Calculated properties

[PBEsol] KSeO2F (space group P21/m): length of lattice vector a = 4.463 Å, cell length b = 6.043 Å, c-axis length = 7.136 Å, D_calc = 3.067 g/cm3, mean nearest-neighbour distance = 1.937 Å, conventional-cell β = 108.0 deg
[r2SCAN] In2GaP3 (indium gallium phosphide) (space group I-4m2): length of lattice vector a = 4.059 Å, c-axis length = 17.35 Å, D_calc = 4.558 g/cm3, mean nearest-neighbour distance = 2.470 Å, min. P–1NN distance = 2.405 Å, longest P–X distance (X = first-shell neighbor) = 2.541 Å
[PBEsol] HgSnS (mercury tin sulfide) (space group P3m1): length of lattice vector a = 3.993 Å, c-axis length = 5.357 Å, D_calc = 7.889 g/cm3, mean nearest-neighbour distance = 2.808 Å
[r2SCAN] akimotoite (magnesium metasilicate) (space group R-3), -0.75% uniaxial strain along [1-100]: length of lattice vector a = 4.707 Å, c-axis length = 13.58 Å, D_calc = 3.820 g/cm3, mean nearest-neighbour distance = 1.806 Å, min. Mg–1NN distance = 1.987 Å, longest Mg–X distance (X = first-shell neighbor) = 2.175 Å [experimental value: unstrained MgSiO3 (R-3): a = 4.728, c = 13.558 Å (single crystal, single-crystal X-ray diffraction); unstrained MgSiO3 (akimotoite, R-3): density = 3.8 g/cm³]
[r2SCAN+D3(BJ)] As4Te3 (space group R-3m), at 1.5 GPa: length of lattice vector a = 3.966 Å, c-axis length = 38.18 Å, D_calc = 6.539 g/cm3, mean nearest-neighbour distance = 2.761 Å
[HSE06] VFe4AlSi2 (vanadium iron aluminum silicide) (space group R-3m), -0.75% biaxial strain in the (10-10) plane: length of lattice vector a = 3.904 Å, c-axis length = 19.00 Å, D_calc = 7.144 g/cm3, mean nearest-neighbour distance = 2.358 Å, min. V–1NN distance = 2.347 Å, longest V–X distance (X = first-shell neighbor) = 2.383 Å
[r2SCAN] Sc2Hf3N4 (scandium hafnium nitride) (space group P-3m1): length of lattice vector a = 3.200 Å, c-axis length = 12.96 Å, D_calc = 9.847 g/cm3, mean nearest-neighbour distance = 2.238 Å
[r2SCAN] AcAlF6 (actinium aluminum fluoride) (space group R-3m), at 8 GPa: length of lattice vector a = 6.911 Å, c-axis length = 6.676 Å, D_calc = 6.638 g/cm3, mean nearest-neighbour distance = 1.880 Å, average distance from the Al site to its 6 nearest neighbors = 1.780 Å